ZrVGe (I4/mmm): calculated and measured properties

Lattice constant c: calculated: DFT-r2SCAN 14.52 Å | measured: 14.48 Å; 14.488 Å (powder X-ray diffraction)
Lattice constant a: calculated: DFT-r2SCAN 3.735 Å | measured: 3.75 Å; 3.754 Å (powder X-ray diffraction)